{"formula": "Hf₃TiO₈ (hafnium titanium oxide)", "sg": "I4̄2m", "xc": "HSE06 hybrid DFT", "calculated band gap [eV]": 5.2}
{"formula": "MgZnO₂ (magnesium zinc oxide)", "sg": "R3̄m", "xc": "rigid-ion Morse (force field)", "relative energy vs. the P6̄m2 polymorph [meV/atom]": -69.59}
{"formula": "CdNiOS", "sg": "P4/nmm", "xc": "DFT (PBEsol)", "formation energy from the elements [eV atom⁻¹]": -0.5}
{"formula": "MgBeGe₂P₄", "sg": "I4̄", "case": "biaxially strained by -2% in the (110) plane", "xc": "DFT (PBEsol)", "energy relative to the unstrained structure [meV/atom]": 7.776, "average in-plane normal stress (+ tensile, − compressive) [GPa]": -3.209}
{"formula": "MgCd₃Te₃S", "sg": "Cm", "xc": "HSE06 hybrid DFT", "average nearest-neighbor distance around Te (CN = 4) [Å]": 2.823, "average nearest-neighbor distance around S (CN = 4) [Å]": 2.557}
{"formula": "VNbCSn", "sg": "P3̄m1", "xc": "DFT (PBEsol)", "room-temperature resistivity [μΩ·cm]": 22}
{"formula": "Sr2CrO2Cl2", "sg": "I4/mmm", "xc": "DFT (PBEsol)", "remark": "not the ground state", "atomic volume [Å3/atom]": 18}
{"formula": "KRbMg₂P₂ (potassium rubidium magnesium phosphide)", "sg": "P4mm", "xc": "N12-SX", "calculated band gap [eV]": 2.4}
{"formula": "CoC₂N₂S₂", "sg": "C2/m", "xc": "DFT-LDA", "maximum local spin moment [μ_B]": 0.923, "measured": "ordered moment = 3.018 μB (for Co, 1.5 K, powder neutron diffraction)"}
{"formula": "La₂YScO₆ (lanthanum yttrium scandium oxide)", "sg": "P6̄m2", "xc": "DFT (PBEsol)", "mean electronic dielectric constant ε_∞": 3.846, "static refractive index n(0) averaged over directions": 1.961, "birefringence n_∥ − n_⊥ relative to the optic axis": 0.269}
{"formula": "In₄GaAs₄P", "sg": "Imm2", "xc": "optB86b-vdW", "remark": "doubtful: it includes the strain energy of another functional's geometry", "alloy formation enthalpy from the Imm2 parent compounds Ga₅As₄P and In₅As₄P [meV/atom]": 13.78}
{"formula": "K₂La₂SSe₃", "sg": "P3m1", "xc": "r2SCAN meta-GGA", "static dielectric constant κ": 12}
{"formula": "intermetallic AgAlIn₂", "sg": "Amm2", "xc": "DFT (PBEsol)", "bulk modulus B_0 [GPa]": 59}
{"formula": "MgHgSn2P4", "sg": "I-4", "xc": "DFT (PBEsol)", "remark": "doubtful: two programs disagree under PBEsol", "hole effective mass (harmonic mean over directions) [m_e]": 0.207}
{"formula": "mercury(II) molybdate (HgMoO₄)", "sg": "C2/c", "case": "biaxially strained by -2.4% in the (100) plane", "xc": "DFT (PBEsol)", "remark": "without LO-TO splitting", "highest optical phonon frequency at Γ [1/cm]": 904}
{"formula": "GaAl₂N₃ (gallium aluminum nitride)", "sg": "Imm2", "case": "ε_[001] = -0.75%, uniaxial", "xc": "HSE06 hybrid DFT", "calculated band gap [eV]": 4.6, "measured": "GaAl2N3 (alloy, P63mc): band gap = 4.87 eV (film, optical transmittance and reflectance)"}
{"formula": "Na4Zn", "sg": "I4/mmm", "xc": "AM05", "remark": "doubtful", "electronic density of states near the Fermi level (within about 0.2 eV) [states/eV per atom]": 0.430}
{"formula": "SrAcAlO₄ (strontium actinium aluminum oxide)", "sg": "I4mm", "xc": "r2SCAN meta-GGA", "formation energy from the elements [eV atom⁻¹]": -3.4}
{"formula": "Sc3SnTe2", "sg": "Immm", "xc": "N12", "atomic volume [Å3/atom]": 24}
{"formula": "RbZn₄P₂Bi", "sg": "R3̄m", "xc": "HSE06 hybrid DFT", "atomic volume [Å3/atom]": 24}
{"formula": "HfTiSn₂S₄Se₄", "sg": "P1", "xc": "vdW-DF3-opt2", "atomic volume [Å3/atom]": 24}
{"formula": "Al₂B₃N₅", "sg": "I4̄m2", "case": "biaxially strained by -2% in the (100) plane", "xc": "HSE06 hybrid DFT", "calculated band gap [eV]": 3.7}
{"formula": "stannite Cu2CdSnS4", "sg": "I-42m", "xc": "DFT-LDA", "remark": "without LO-TO splitting", "highest optical phonon frequency at Γ [1/cm]": 343}
{"formula": "intermetallic HfNb₂", "sg": "P6̄2m", "xc": "GAM", "electronic density of states near the Fermi level (within about 0.2 eV) [states/eV per atom]": 1.532}